DFT results

Mg-La-Ag compound Mg₈LaAg₄ (No. 139) / PBEsol+D3(BJ) (remark: doubtful: it includes the strain energy of another functional's geometry) / ΔH_f -0.18 eV per atom
Rb2CuF5 (P4/mmm) / r2SCAN+D4 / highest spin moment of any atom 1.156 Bohr magnetons
PbBi3Fe3TiO12 (P1) / r²SCAN (remark: not the ground state) / a-axis lattice constant 5.353 Å / cell length b 6.061 Å / c-axis lattice parameter 9.568 Å
UN2 (Fm-3m), (111) surface, 9.0 Å film / PET-OMat-S (machine-learned potential) / surface formation energy 0.98 J m⁻²
Pt-Al compound Pt₃Al (No. 127) / r2SCAN+rVV10 / density of states within about 0.4 eV of the Fermi energy 0.514 states/eV per atom
indium selenide (InSe) (No. 8) / r2SCAN+D3(BJ) / compression modulus 26 GPa; vs experiment: InSe (3-layer polytype, R3m): bulk modulus = 35 GPa (ultrasonic measurement)
Ni2In2Bi (P3m1) / HSE06 / density of states within about 0.2 eV of the Fermi energy 0.363 states/eV per atom
Ti-Sn compound Ti₃Sn (No. 221), Sc(Ti) center, on 1 of 24 sublattice sites / GGA-PBEsol / substitution energy -0.04 eV
calcium rhodium cobalt phosphide (CaRhCoP₂) (No. 119) / PET-OMat-S (machine-learned potential) / lowest optical-branch frequency at the BZ center (negative for an imaginary mode) 136.1 cm-1
beta-GaS, Sb(Ga) center, on 1 of 16 sublattice sites / LDA (remark: doubtful: it includes the strain energy of another functional's geometry) / substitution energy 2.45 eV
lithium lutetium telluride (LiLuTe₂) (No. 166) / HSE06 / ΔH_f -1.46 eV per atom
K2NbCl6 (P-3m1), (10-10) surface, 11.9 Å film / HISS+SOC / calculated band gap 0.00 eV
MgTi3N (R-3m), Hf substituting for Ti, 1 in 21 / SG4 (remark: doubtful: it includes the strain energy of another functional's geometry) / substitution energy 0.22 eV
CaYPt4In2 (P-6m2) / GGA-PBEsol / density of states within about 0.4 eV of the Fermi energy 0.443 states/eV per atom
K2PbW2O8 (R-3m) / G0W0+BSE / exciton binding energy (lowest direct state) 1.066 eV / lowest bright exciton energy 4.678 eV / 589 nm refractive index with excitonic contributions included 1.963
MgCdHgS3 (Imm2) / r²SCAN / CBM effective mass 0.17 mₑ
lithium magnesium indium oxide (LiMgInO₃) (No. 44) / B3PW91 / calculated largest spacing between adjacent energy levels near the Fermi level 4.464 eV / calculated E_LUMO − E_HOMO 4.464 eV
KIrS2 (R3m), (11-20) surface, 9.2 Å film / SevenNet-l3i5 (machine-learned potential) / surface formation energy 0.62 J m⁻²
Nb2Co3Sn (P63/mmc), (10-10) surface, 4.3 Å film / HSE06 (remark: doubtful) / spin polarisation in the vicinity of the Fermi level 19.97 %
Ag3Cu2Al5 (Cm), Ga substituting for Al (next to 1 Ag, 6 Al and 5 Cu), 1 in 15 / r²SCAN / density of states within about 0.4 eV of the Fermi energy 0.244 states/eV per atom
tungsten nitride (W₂N₃), 2D slab / BEEF-vdW / density of states within about 0.4 eV of the Fermi energy 0.390 states/eV per atom
Mg-Cu-In compound MgCu₂In (No. 225), (110) surface, 4.4 Å thick layer / GGA-PBEsol / electron work function 4.03 eV
Cs-Rb-Au-Bi compound Cs₃Rb₂AuBi₂ (No. 166), (101̄0) surface, 9.1 Å thick layer / r2SCAN+D4 / electron work function 2.00 eV
Co-Pt-Ni compound Co₂Pt₂Ni₃ (No. 12), (100) surface, 4.0 Å thick layer / HSE12s / calculated band gap 0.00 eV